Calculated properties

crystal; space group; system; theory; remark; bulk modulus [GPa]; measured
ordered Sn0.5Ge0.25Si0.25; R3m; -; RPBE; -; 42; -
SiPBr; Ima2; -; PET-MAD-S 1.6+D3(BJ) (machine-learned potential); doubtful: it relaxed to a cell whose proportions differ from the given one's by over 8%; 15; -
Mn4N; Pm-3m; -; SevenNet-l3i5 (machine-learned potential); -; 177; -
ordered Sb2Se0.5Te2.5; P1; -; PBE+D3(BJ); doubtful: it relaxed to a cell whose proportions differ from the given one's by over 8%; 40; -
Mg5ZnSe6; Cmmm; -; MACE-MPA-0 (machine-learned potential); -; 63; -
cubic perovskite KPbBr3; -; -; revPBE+D3(BJ); -; 21; -
AuCdSn2; P-3m1; -; PET-OMat-S (machine-learned potential); -; 41; -
AgGeF6; P-1; -; WC; -; 45; -
hexagonal diamond Si; P63/mmc; -; DFT (PBEsol); -; 94; Si (cubic diamond, Fd-3m): bulk modulus 98 GPa (298 K)
HfZr6RuN8; P2/m; -; PET-OMat-S (machine-learned potential); -; 240; -
ScAl2GaO6; R3; -; MACE-MPA-0 (machine-learned potential); -; 198; -
InCuSn2; Pmma; -; SevenNet-l3i5 (machine-learned potential); -; 33; -
VMnZnAl9; P-6m2; -; SevenNet-0 (machine-learned potential); -; 91; -
bcc Co; -; -; r2SCAN meta-GGA; doubtful: the cell is unstable against strain in DFT; 212; Co (P63/mmc): bulk modulus 199 GPa
TaTiC2; P4/mmm; -; r2SCAN meta-GGA; -; 305; -
VC; Fm-3m; on the lattice of TaC; PET-OMat-S (machine-learned potential); -; 116; -
wurtzite GaSb; -; -; PET-MAD-S 1.6 (machine-learned potential); -; 49; GaSb (F-43m): bulk modulus 57 GPa
Y4GaN5; R-3m; -; MACE-MPA-0 (machine-learned potential); -; 155; -
In2Al2O3S3; R3; -; MACE-MPA-0 (machine-learned potential); -; 87; -
CoTi; Pm-3m; on the lattice of CoFe; MACE-MPA-0 (machine-learned potential); -; 241; unstrained CoTi (Pm-3m): bulk modulus 154 GPa
cubic PbZrO3; Pm-3m; -; optB88-vdW; -; 163; PbZrO3 (Pbam): bulk modulus 102 GPa
tausonite (SrTiO3); -; -; SevenNet-l3i5 (machine-learned potential); -; 165; bulk modulus 174.1 GPa (perovskite, cubic, 298 K, adiabatic, from single-crystal elastic constants, ultrasonic pulse)
Li2InPb; Fm-3m; -; DFT (PBEsol); -; 38; -
Cs2HgInBr6; P4/mmm; -; SevenNet-l3i5 (machine-learned potential); -; 21; -
Pt3N; P6322; -; DFT (PBEsol); -; 262; -
InS; Fm-3m; -; DFT (PBE); -; 57; -
Y2InN3; P-3m1; -; PET-OMat-S+D3(BJ) (machine-learned potential); -; 164; -
TaMoW2; Pmmm; -; PET-MAD-S 1.6 (machine-learned potential); -; 203; -
CoNi6Cu; P4/mmm; -; EAM (force field); -; 174; -
P2O3; Fd-3m; -; SevenNet-l3i5+D3(BJ) (machine-learned potential); -; 8; -
ThSn3; Pm-3m; on the lattice of ThRh3; DFT (PBEsol); -; 412; -
Cs2RbTaO8; I-42m; -; MACE-MPA-0 (machine-learned potential); -; 34; -